Computed values

At the MACE-MPA-0+D3(BJ) (machine-learned potential) level, beta-quartz GeO2 shows a cell volume per atom of 17 Å³ per atom. In the lab, GeO2 (P42/mnm) shows a volume of 9.26 Å³/atom (diffraction). At the DFT (LDA) level, Ni2B (I4/mcm) shows a cell volume per atom of 8 Å³ per atom. Experiment gives it a volume of 8.82 Å³/atom (diffraction). At the PET-MAD-S 1.6 (machine-learned potential) level, HfTi2N3 (No. 71) shows a cell volume per atom of 10 Å³ per atom. According to PET-OMat-S (machine-learned potential), Ga2NAs (No. 115) has a cell volume per atom of 17 Å³ per atom.